Calculated properties

Pb5STe4 in I4/mmm, No. 139, at a pressure of 4.5 GPa by PBEsol => volume per atom 29.5 Å3/atom
InGaN2 in P3m1, +3.6% shear strain between [0001] and [1-100] by PET-OMat-S+D3(BJ) (machine-learned potential) => E(ε) − E(0) 3.458 meV/atom, shear stress σs 2.247 GPa
FeGa2S4, sheet, under an in-plane biaxial strain of +1.5% by PBE+rVV10L => D(E) averaged from about 0.2 eV below to about 0.2 eV above EF 0.563 states/eV per atom, electron spin polarization in an energy window around EF -57.95 %, highest spin magnetic moment among all atomic sites 3.336 Bohr magnetons
PbVGe2O7 in Ama2 by r2SCAN => highest spin magnetic moment among all atomic sites 1.050 Bohr magnetons
Ti3Al3C5 in P63/mmc, No. 194, lattice fixed to that of Hf3Al3C5 by r2SCAN => average nearest-neighbor distance 2.116 angstrom, mean bond length between the Ti site and its 6 nearest neighbours 2.327 angstrom
TiWO5 in Amm2, No. 38, +1.6% [010] uniaxial strain by PBE => D(E) averaged from about 0.2 eV below to about 0.2 eV above EF 0.074 states/eV per atom
In2O3 in Pnma, No. 62 by LAK (remark: doubtful: it includes the strain energy of another functional's geometry) => formation energy per atom -1.77 eV/atom [lab value: In2O3 (cubic, Ia-3): formation enthalpy -925.79 kJ/mol (298.15 K)]
ZrTiO4 in Pmn21, No. 31 by LDA+U => calculated band gap 3.55 eV [lab value: ZrTiO4 (alloy, Pbcn): band gap 3.65 eV (diffuse reflectance at room temperature)]
h-WO3 in P6/mmm, No. 191 by PBE => volume per atom 15.4 Å3/atom [lab value: volume 14.99 Å³/atom (diffraction)]
Laves phase KBi2 by PBEsol => B0 33 GPa
BiSbSeTe2, sheet by HSE06 (remark: doubtful) => E_vac − E_CBM 4.03 eV
willemite-II Si3N4 in I-43d, +3% uniaxial strain along [001] by MACE-MPA-0 (machine-learned potential) => E(ε) − E(0) 6.794 meV/atom, uniaxial normal stress (compression negative) 7.589 GPa
SrCaTa2O6 in Amm2 by PBEsol => formation energy per atom -2.89 eV/atom
Al4P3N in P-43m, No. 215 by r2SCAN => lowest zone-centre optic mode frequency (negative when imaginary) 165.1 cm-1
Ga2Al2SbPAs2 in Aem2, No. 39 by r2SCAN => directional harmonic mean hole mass ⟨1/mh*⟩⁻¹ 0.206 m₀
LaPt3B in P6/mmm, No. 191, +1.6% biaxial (0001) strain at constant perpendicular cell length by r²SCAN+rVV10 => D(E) averaged from about 0.2 eV below to about 0.2 eV above EF 0.408 states/eV per atom
zinc-blende ZnS in F-43m by PBE => calculated lowest direct bandgap 2.015 eV [lab value: band gap 3.7 eV (295 K, optical transmission)]
HfZrGe2O8 in I-4, No. 82, -1.5% [001] uniaxial strain by MACE-MPA-0 (machine-learned potential) => volume per atom 10.6 Å3/atom
H2PbAlO2F3 in P-1, No. 2, biaxially strained by +1.2% in the (001) plane by PBE => longest O–neighbour distance in the first coordination sphere 0.983 angstrom, perpendicular strain ε⊥ along the (001) normal -0.741 %
Hf2ZrWN4 in P2/m, No. 10 by PET-OMat-S (machine-learned potential) => Voigt–Reuss–Hill shear modulus 112.2 GPa, VRH Young's modulus 296.8 GPa, ν (Hill average) 0.322, polycrystalline longitudinal elastic wave velocity vl 5.840 km/s, transverse acoustic velocity vT in polycrystalline form 2.991 km/s, Debye temperature from elastic wave velocities 443.5 K
ZrReS4 in P-6m2 by r²SCAN+rVV10 (remark: doubtful: it includes the strain energy of another functional's geometry) => formation energy per atom -0.98 eV/atom
cubic perovskite BaIrO3 by r2SCAN => volume per atom 13.2 Å3/atom [lab value: volume 13.79 Å³/atom (diffraction)]
Ni3S4 in Fd-3m by MACE-MPA-0 (machine-learned potential) => volume per atom 15.2 Å3/atom [lab value: volume 16.05 Å³/atom (diffraction)]
KHF2 in I4/mcm, No. 140, +0.75% [100] uniaxial strain by LDA (remark: without LO-TO splitting) => maximum zone-center phonon frequency (no LO-TO splitting) 1752 cm-1 [lab value: unstrained KHF2 (I4/mcm): highest zone-centre phonon 1450 cm⁻¹ (infrared absorption between 90 and 293 K)]
MgZnO2 in P-4m2, No. 115, biaxially strained by -1.2% in the (001) plane by HSE06@PBE => calculated lowest direct bandgap 3.611 eV [lab value: MgZnO2 (alloy, P63mc): band gap 4.5 eV (film)]
TiAlC2 in P4/mmm by LDA => D(E) averaged from about 0.2 eV below to about 0.2 eV above EF 0.517 states/eV per atom, mean Fermi speed 4.260 10⁵ m/s
Ti4Si3Ge in P2/m, No. 10 by PET-OMAD-S (machine-learned potential) => B0 127 GPa
RbKMg2F6 in P4/mmm, No. 123 by PBEsol => volume per atom 13.0 Å3/atom
cubic CsPbBr3 in Pm-3m, No. 221, -1.5% [110] uniaxial strain by PET-OMAD-S (machine-learned potential) => volume per atom 40.4 Å3/atom [lab value: unstrained CsPbBr3 (Pm-3m): volume 40.45 Å³/atom (diffraction)]
InGaSb2 in P3m1, No. 156, biaxially strained by +2% in the (0001) plane by PBE+D3 => volume per atom 33.4 Å3/atom
SnTiS2Te2 in Pm, on the lattice of SnGeS2Te2 by PBE+D3(BJ) => D(E) averaged from about 0.2 eV below to about 0.2 eV above EF 0.465 states/eV per atom
InGaP2 in P3m1, No. 156, biaxially strained by -4.5% in the (0001) plane by GFN1-xTB (tight binding) => volume per atom 22.6 Å3/atom